Calculated properties

formula	space group	system	expt.	method	calculated band gap [eV]
W2S3Se	Pmn21	-	-	HSE03	1.23
cubic HgTe (110)	F4̄3m	4.6 Å film	bulk HgTe (F-43m): band gap 0 eV (a semimetal, at an unstated temperature)	GGA-PBE	1.39
ferroelectric LiNbO3	R3c	(11-20) surface, 5.1 Å film	bulk LiNbO3 (R3c): band gap 3.88 eV (UV absorption edge)	HSE06@PBE	5.52
orthorhombic TiOCl	Pmmn	-	optical gap 2.0 eV (at an unstated temperature, by optical spectroscopy)	rev-vdW-DF2	0.00
monoclinic InAlSb₂	Cm	-	-	GGA-PBE	0.00
CdHgS₂	-	(112̄0) thin film, about 8 Å thick	-	HSE	2.32
monoclinic Si₂GeN₄	P2₁/m	-	-	revPBE	3.90
orthorhombic Cu₂InAl₃ (110)	Fmm2	6.5 Å film	-	GGA-PBEsol	0.00
Rb3BrI2	P4/mmm	-	-	vdW-DF-C09	3.50
B20 AlPt (001)	P2₁3	9.7 Å film	bulk AlPt (cubic chiral B20 (FeSi type), P213): band gap 0 eV (metallic, no gap)	revPBE	0.00
D03 TaW₃	-	-	-	DFT-LDA	0.00
orthorhombic TiNiSi₂	Pmn2₁	-	-	RPBE	0.00
orthorhombic BN	Fmm2	ultrathin sheet, 3 layers	BN (hexagonal, trilayer, P63/mmc): band gap 6.2 eV (few layers, doped, 3 layers, 4.7 K, scanning tunnelling spectroscopy)	LDA (VWN)	3.66
alpha-Ti	P63/mmc	(0001) surface, 9.2 Å film	bulk Ti (P63/mmc): band gap 0 eV (a metal, no gap)	DFT-LDA	0.00
trigonal InAl₂N₃ (112̄0)	P3m1	9.8 Å film	-	HSE06@PBE	2.16
orthorhombic NbIrSi (001)	Pnma	10.9 Å film	-	r²SCAN	0.00
orthorhombic SbSeI	Pnma	-	band gap 1.61 eV (SbSI type)	GW (G₀W₀@PBEsol)	1.92
triclinic InGa₂AlO₆	P1	-	-	PBE0	4.04
Ag2S	Cmcm	(100) surface, 9.3 Å film	bulk Ag2S (P21/c): band gap 1.1 eV	GGA-PBE	1.43
orthorhombic Ga₂S₃ (100)	Imm2	5.4 Å film	bulk Ga2S3 (Cc): band gap 2.8 eV	HSE	3.02
cubic AgCdSb	F4̄3m	-	-	GGA-PBEsol	0.00
PtS2	P-3m1	sheet, 1 layer	PtS2 (1T layered, P-3m1): band gap 1.03 eV (few layers, film, 3.8 nm, 77 K, STS)	DFT-LDA	1.75
Ti2NbN3	Immm	-	-	rVV10	0.00
α-cristobalite SiO₂ (001)	-	8.8 Å film	bulk SiO2 (phase not stated): band gap 9.0 eV (300 K)	DFT-LDA	3.61